DFT results

Task: estimate the HSE result for Bi3NbO7 [C2221].
Answer: theoretical largest Eg near the Fermi energy 3.050 eV and theoretical HOMO-LUMO gap 3.050 eV

Task: estimate the HSE result for the point defect Li_Be in Rb3NaBe2F8 [P-3m1] (25% Li).
Answer: theoretical largest Eg near the Fermi energy 7.719 eV, theoretical HOMO-LUMO gap 0.356 eV, total magnetic moment per cell 1 μB and largest single-site spin moment (m_max) 0.334 μB

Task: estimate the HSE result for the point defect Sb_Se (site 1 of 2) in ordered CdS0.25Se0.75 [Pmn21] (1 in 12) (remark: doubtful).
Answer: theoretical largest Eg near the Fermi energy 0.672 eV

As measured, undoped CdAs2 (tetragonal, I4122) has a band gap of 1.0 eV.
Task: estimate the mBJ result for the point defect Fe_As in cadmium diarsenide [I4122] (1 in 16).
Answer: theoretical largest Eg near the Fermi energy 0.853 eV and theoretical HOMO-LUMO gap 0.853 eV

Task: estimate the HSE result for the point defect Se_S (site 3 of 4) in Ag2SbAlS4 [P1] (1 in 16).
Answer: theoretical largest Eg near the Fermi energy 1.738 eV and theoretical HOMO-LUMO gap 1.738 eV

Q: What does GW (G0W0@r2SCAN) give for vanadium on the hafnium site (site 1 of 3) in Hf3SnO8 [P2] (1 in 6) (remark: doubtful)?
A: The theoretical largest Eg near the Fermi energy is 2.076 eV.

Q: What does HSE give for the point defect Sb_Si in zinc metasilicate [Ibam] (1 in 12)?
A: The theoretical largest Eg near the Fermi energy is 2.542 eV, the theoretical HOMO-LUMO gap is 2.043 eV, the total magnetic moment per cell is 1 μB and the largest single-site spin moment (m_max) is 0.200 μB.

When undoped YTaO4 (P2/c) is measured, the band gap is 5.1 eV (powder, absorption edge and luminescence excitation).
Q: What does r2SCAN+D3(BJ)+SOC give for the point defect Rh_Y in M'-yttrium orthotantalate (1 in 4)?
A: The theoretical largest Eg near the Fermi energy is 1.959 eV and the theoretical HOMO-LUMO gap is 1.959 eV.

Q: What does HSE12 give for the point defect Fe_Ru in Ba3Ru2NiO9 [P-3m1] (1 in 4) (remark: not the ground state)?
A: The theoretical largest Eg near the Fermi energy is 0.684 eV, the theoretical HOMO-LUMO gap is 0.684 eV, the total magnetic moment per cell is 16 μB and the largest single-site spin moment (m_max) is 3.270 μB.

In the lab, undoped CuInS2 (chalcopyrite, I-42d) shows a band gap of 1.5 eV (298 K).
Task: estimate the HSE result for Al substituting for In in CuAu-ordered CuInS2 [P-4m2] (1 in 8).
Answer: theoretical largest Eg near the Fermi energy 1.306 eV and theoretical HOMO-LUMO gap 1.306 eV

Task: estimate the MS0 result for the point defect Al_B in K3YB2O6 [Pnnm] (12.5% Al).
Answer: theoretical largest Eg near the Fermi energy 3.424 eV and theoretical HOMO-LUMO gap 3.424 eV

Experimentally, undoped SrTiO3 (perovskite, I4/mcm) has a band gap of 3.26 eV (single crystal, 3 K, optical absorption).
Q: What does HSE give for the point defect Bi_Sr in tetragonal strontium titanium trioxide [I4/mcm] (12.5% Bi)?
A: The theoretical largest Eg near the Fermi energy is 3.506 eV and the theoretical HOMO-LUMO gap is 0.000 eV.

Q: What does v2-sregTM give for the point defect Be_B (site 2 of 2) in Ba5B4O10F2 [C2/c] (1 in 8)?
A: The theoretical largest Eg near the Fermi energy is 3.371 eV and the theoretical HOMO-LUMO gap is 1.256 eV.

Task: estimate the DD-r2SCANH result for the point defect Mg_Al in AlSBr [C2/m] (1 in 12).
Answer: theoretical largest Eg near the Fermi energy 3.264 eV, theoretical HOMO-LUMO gap 2.374 eV, total magnetic moment per cell 1 μB and largest single-site spin moment (m_max) 0.576 μB

Task: estimate the DD-PBE0 result for the point defect V_Ba^0 (14-fold site) in Ba3InSe4Cl [I4/mcm] (36-atom cell).
Answer: theoretical largest Eg near the Fermi energy 2.830 eV, total magnetic moment per cell 2 μB and largest single-site spin moment (m_max) 0.192 μB

Q: What does r²SCAN give for the point defect V_S^0 in Cd3ZnSSe3 [Pm] (32-atom cell)?
A: The theoretical largest Eg near the Fermi energy is 1.586 eV and the theoretical HOMO-LUMO gap is 1.586 eV.

Task: estimate the HSE result for N substituting for P in IrPTe [Pbca] (1 in 8).
Answer: theoretical largest Eg near the Fermi energy 1.334 eV and theoretical HOMO-LUMO gap 1.334 eV

As measured, BN (hexagonal, P63/mmc) has a band gap of 5.9 eV.
Task: estimate the DD-RSH-CAM result for w-boron nitride [P63mc].
Answer: theoretical largest Eg near the Fermi energy 7.544 eV and theoretical HOMO-LUMO gap 7.544 eV

Q: What does HLE16 give for the point defect Ge_As (site 2 of 3) in Ga4AlP2As3 [Imm2] (1 in 15)?
A: The theoretical largest Eg near the Fermi energy is 1.378 eV and the theoretical HOMO-LUMO gap is 0.000 eV.

Experimentally, undoped Cu2ZnSiS4 (wurtz-stannite, Pmn21) has a band gap of 2.99 eV (indirect, E perpendicular to c, extrapolated to 0 K).
Task: estimate the HSE result for Cd substituting for Cu (site 2 of 2) in Cu2ZnSiS4 [Pc] (1 in 8).
Answer: theoretical largest Eg near the Fermi energy 2.658 eV and theoretical HOMO-LUMO gap 0.000 eV

Q: What does ωB97X give for Sr3Bi2S4Te2 [R-3m]?
A: The theoretical largest Eg near the Fermi energy is 5.597 eV and the theoretical HOMO-LUMO gap is 5.597 eV.

Task: estimate the r2SCAN+D3(BJ)-ATM result for Sb substituting for Se (next to 2 Ba, 1 Ca and 3 Sr) in BaSr2CaSe4 [P2/m] (1 in 16).
Answer: theoretical largest Eg near the Fermi energy 1.284 eV and theoretical HOMO-LUMO gap 0.321 eV

Task: estimate the HSE result for the point defect Ti_Sn in ordered Sn0.5Si0.5O2 [Cmmm] (1 in 4).
Answer: theoretical largest Eg near the Fermi energy 3.955 eV and theoretical HOMO-LUMO gap 3.955 eV

Task: estimate the GGA-PBEsol result for a neutral Mg vacancy (site 3 of 3) in Mg3CdZn2Se6 [Cm] (36-atom cell) (remark: doubtful: the moment doesn't fit the electron count, so bands are partly filled on this k-mesh).
Answer: theoretical largest Eg near the Fermi energy 1.370 eV and theoretical HOMO-LUMO gap 0.000 eV